DFT results

compound  space group  system  measured  method  V/N [Å^3/atom]
Mn3Cu3Sn2  P4mm  -  -  PBEsol  14
monoclinic Ga$_{3}$In$_{5}$P$_{3}$Sb$_{5}$  Pm  (100) plane strained biaxially by -1.2%  -  r2SCAN  29
C  Fd-3m  +3% biaxial strain in the (001) plane  unstrained C (Fd-3m): volume = 5.67 Å³/atom (323 K, diffraction)  GFN1-xTB (tight binding)  6
SnSiGe2  P-4m2  +1.2% uniaxial strain along [001]  -  WC  25
monoclinic Pb$_{2}$SeTe  Pm  -  -  PBE  33
orthorhombic Fe$_{2}$Mo$_{2}$NbSc  Imm2  -1% axial strain in the [010] direction  -  PBEsol  15
TaNi2  I4/mmm  at 5 GPa  TaNi2 (I4/mmm) at ambient pressure: volume = 13.11 Å³/atom (diffraction)  WC  13
Na2ClBr  P4/mmm  -  -  MACE-MPA-0 (machine-learned potential)  24